Simulation summary

A15 Ta3Au; GGA-PBEsol; lattice parameter a 5.176 Å; density 17.71 g/cm³; average distance from each atom to its closest neighbor 2.665 Å; min. Au–1NN distance 2.894 Å; longest Au bond length in the first coordination shell 2.894 Å [measured: a = 5.222 Å (Cr3Si type)]
Pb4ZnS2Te3 [Cm]; GGA-PBE; cell volume per atom 32.8 Å³ per atom
LiCoF4 [P21/c], uniaxially strained by -2% along [100]; GGA-PBE (remark: not the ground state); maximum local spin moment 3.115 μ_B; total energy per atom referenced to zero strain 1.067 meV/atom; uniaxial stress σ (positive in tension) -1.190 GPa [measured: LiCoF4 (P21/c): ordered moment = 3.62 μB (for Co, at 2 K, by neutron diffraction, on a powder)]
W2Mo2SeTe7 [P3m1], -3% biaxial strain in the (0001) plane, other dimensions held; rev-vdW-DF2; effective mass of electrons 0.44 mₑ
Pd4Au3Ag2Sn3 [P-3m1], +1.2% equibiaxial strain in (11-20); GGA-PBEsol; density of states within about 0.4 eV of the Fermi energy 0.399 states/eV per atom; total energy per atom referenced to zero strain 2.103 meV/atom; mean in-plane stress (negative in compression) 1.585 GPa
Sn2SSe3 [P-3m1], 0.5 GPa; PBE+D3; calculated direct gap Eg,dir 1.012 eV
HfCoIr2Si4 [Pm], +1.5% equibiaxial strain in (001); PET-MAD-S 1.6 (machine-learned potential); cell volume per atom 14.5 Å³ per atom
Mn2CoNi [Pmmm]; MEAM (force field); cell volume per atom 11.5 Å³ per atom